Ca3Ni8In4 (P63mc): theory against experiment

### Volume
| source | value | notes |
|---|---|---|
| measured | 17.55 Å³/atom | diffraction |
| r2SCAN | 17.14 Å³/atom | calculated |
| r2SCAN+rVV10 | 16.91 Å³/atom | calculated |
| PBEsol | 16.81 Å³/atom | calculated |